First-principles data

With DFT (r2SCAN), we obtain for In3As2Sb (space group Immm) (+3% biaxial strain in the (001) plane) a volume of 25.5 Å³ per atom.

With r2SCAN+SOC, we obtain for orthorhombic AuCdGa$_2$ (space group Cmcm, no. 63) a calculated band gap of 0.00 eV.

With DFT (PBEsol), we obtain for orthorhombic Cs$_2$ZnCl$_3$F$_2$ (space group Amm2, no. 38) a density of states within about 0.2 eV of the Fermi level of 0.894 states/eV per atom.

Calculations on trigonal silicon dioxide (space group P$\bar{3}$m1, no. 164) with r2SCAN+D3(BJ) (remark: doubtful) yield a lattice constant c of 4.546 Å.

Calculations on orthorhombic Pb$_2$SeTe (space group Pmn2$_1$, no. 31) (using the Sn$_2$SeTe cell parameters) with vdW-DF-cx (remark: doubtful: the gap is so narrow that the bands may be crossed or inverted) yield a calculated smallest direct gap of 0.170 eV. In the lab, unstrained PbSe0.5Te0.5 (alloy, Fm-3m) shows a band gap of 0.3 eV (300 K, optical gap).

With BEEF-vdW, we obtain for monoclinic ZrTi$_4$Ir (space group C2/m, no. 12) (+2.25% (001) biaxial strain, out-of-plane dimension fixed) a density of states within about 0.2 eV of the Fermi level of 1.229 states/eV per atom, an energy relative to the unstrained cell of 14.10 meV/atom and a mean in-plane stress, positive in tension of 6.104 GPa.

Calculations on orthorhombic Rb$_2$NaFeBr$_6$ (space group Immm, no. 71) (120° spiral magnetic order) with hybrid DFT (HSE06) yield a largest spin moment on one atom of 4.012 μB and an energy relative to the parallel start of -10.70 meV per Fe atom.

With DFT (r2SCAN), we obtain for tetragonal Co$_2$Ni$_9$As (space group P4/mmm, no. 123) (-0.8% (001) biaxial strain) a calculated band gap of 0.00 eV.

With DFT (r2SCAN), we obtain for In3Ga3P5As (space group P3m1) (-2% uniaxial strain along [1-100]) a lattice constant a of 3.986 Å, a lattice constant c of 19.92 Å, a density of 4.684 g/cm³, a mean distance to the nearest neighbour of 2.416 Å, a shortest distance from P to its first shell of neighbours of 2.350 Å and a longest distance from P to its first shell of neighbours of 2.554 Å.

With DFT (PBEsol), we obtain for monoclinic Ga$_2$Al$_2$PSb$_3$ (space group C2, no. 5) (using the Ga$_2$Al$_2$AsSb$_3$ cell parameters) an elastic Debye temperature of 296.8 K.

Calculations on In5NAs4 (space group I4/mmm) with DFT (PBEsol) yield a formation energy of 0.11 eV per atom.

With MACE-MPA-0 (machine-learned potential), we obtain for tetragonal CaAg$_6$Sb$_2$ (space group P4/mmm, no. 123) a shear modulus (Hill average) of 8.25 GPa, a Young's modulus (Hill average) of 23.59 GPa, an elastic constant C11 of 74.22 GPa, an elastic constant C12 of 34.08 GPa, an elastic constant C13 of 56.53 GPa and an elastic constant C33 of 82.77 GPa.

With hybrid DFT (HSE06), we obtain for hexagonal CrMoP$_2$ (space group P$\bar{6}$m2, no. 187) (P$\bar{6}$m2 ordering, 6% unlike pairs) (remark: doubtful: it includes the strain energy of another functional's geometry) a formation energy of -0.37 eV per atom.

Calculations on rhombohedral InB$_4$N$_2$As$_3$ (space group R3m, no. 160) with GFN1-xTB (tight binding) yield a volume of 11.7 Å³ per atom.

Calculations on C14F8S2 (space group P21/c) with rVV10 yield a formation energy of -0.60 eV per atom.

Calculations on monoclinic Pb$_7$Se$_6$Te (space group C2/m, no. 12) with hybrid DFT (HSE06) yield a calculated smallest direct gap of 0.858 eV.

With PET-OMat-S (machine-learned potential), we obtain for Ta3W4 (space group I4/mmm) a formation energy of -0.10 eV per atom.

With vdW-DF-cx, we obtain for cubic ZrBi (space group P2$_1$3, no. 198) a density of states within about 0.2 eV of the Fermi level of 0.484 states/eV per atom.

Calculations on cubic MnCo$_2$Ge (space group Fm$\bar{3}$m, no. 225) (+2% (111) biaxial strain) with hybrid DFT (HSE06) yield a density of states within about 0.2 eV of the Fermi level of 0.598 states/eV per atom, a spin polarisation near the Fermi level of -48.74 %, a largest spin moment on one atom of 3.744 μB, an energy relative to the unstrained cell of 4.698 meV/atom and a mean in-plane stress, positive in tension of 3.149 GPa. Experiment gives unstrained MnCo2Ge (Fm-3m) an ordered moment of 3.25 μB (for Mn, XMCD).

With DFT (r2SCAN), we obtain for trigonal SnBiTe$_3$ (space group P$\bar{3}$1m, no. 162) a calculated band gap of 0.28 eV.

Calculations on monoclinic C$_{12}$H$_9$NOS$_2$ (space group P2$_1$/c, no. 14) with rVV10 (remark: doubtful: the cell isn't fully relaxed) yield a lowest optical phonon at the zone centre (negative if imaginary) of -60.97 cm⁻¹.

With DFT (r2SCAN), we obtain for Ni3Pd3AgBi (space group Amm2) (spins ferromagnetic) a calculated band gap of 0.00 eV.

Calculations on Mg2PbZnTe4 (space group Pm) with PET-MAD-S 1.6 (machine-learned potential) yield a volume of 34.3 Å³ per atom.

Calculations on tetragonal ScTa$_2$Ga$_4$ (space group I4/mmm, no. 139) with DFT (PBEsol) yield a bulk modulus of 138 GPa.

With DFT (r2SCAN), we obtain for trigonal Rh$_4$NiAg$_5$ (space group P3m1, no. 156) a density of 11.05 g/cm³, a mean distance to the nearest neighbour of 2.675 Å, a lattice constant a of 2.753 Å, a lattice constant c of 23.11 Å and a mean distance from the Ag site to its 12 nearest neighbours of 2.818 Å.

Calculations on orthorhombic PbGe$_{10}$C$_3$ (space group Imm2, no. 44) with PET-MAD-S 1.6 (machine-learned potential) yield a lowest optical phonon at the zone centre (negative if imaginary) of -548.0 cm⁻¹.

With rev-vdW-DF2, we obtain for orthorhombic Zr$_4$N$_4$BrClI$_2$ (space group Aem2, no. 39) a formation energy of -1.80 eV per atom.

With DFT (r2SCAN), we obtain for orthorhombic HfZr$_2$N$_2$ (space group Immm, no. 71) a formation energy of -1.58 eV per atom.

Calculations on MoNbAs3 (space group C2/m) with PET-OMAD-S (machine-learned potential) yield a volume of 17.8 Å³ per atom.

Calculations on trigonal CoAuSn$_2$ (space group P$\bar{3}$m1, no. 164) with DFT (r2SCAN) yield a formation energy of -0.05 eV per atom.

With DFT (r2SCAN), we obtain for rhombohedral Pb$_3$Sc$_4$O$_9$ (space group R3, no. 146) a calculated band gap of 2.64 eV.

Calculations on triclinic C$_9$Cl$_5$N (space group P$\bar{1}$, no. 2) with DFT (r2SCAN) (remark: doubtful) yield an electron effective mass of 3.17 electron masses.